We ran mBEEF on a neutral Cr-on-Sn antisite defect in CCrFe2Sn (No. 123) (supercell size: 30 atoms) and found that its density of states within about 0.4 eV of the Fermi level is 0.726 states/eV per atom, its spin polarisation near the Fermi level is -17.44 %, its net spin moment of the cell is 43.13 μB and its largest spin moment on one atom is 2.970 μB.

We ran SevenNet-l3i5 (machine-learned potential) on a neutral Al monovacancy in AlCoRhZn (No. 216) (32-atom supercell, elemental reference states) and found that its formation energy is 3.2 eV.

We ran r2SCAN on Bi2HfO2S4Sr (No. 1) and found that its formation energy is -1.6 eV per atom.

When the (001) facet of AsNaS2 (No. 15) (13.7 Å thick layer) is calculated with r2SCAN, the calculated band gap is 1.3 eV. Measurements on bulk AsNaS2 (P21/c) find a band gap of 2.23 eV.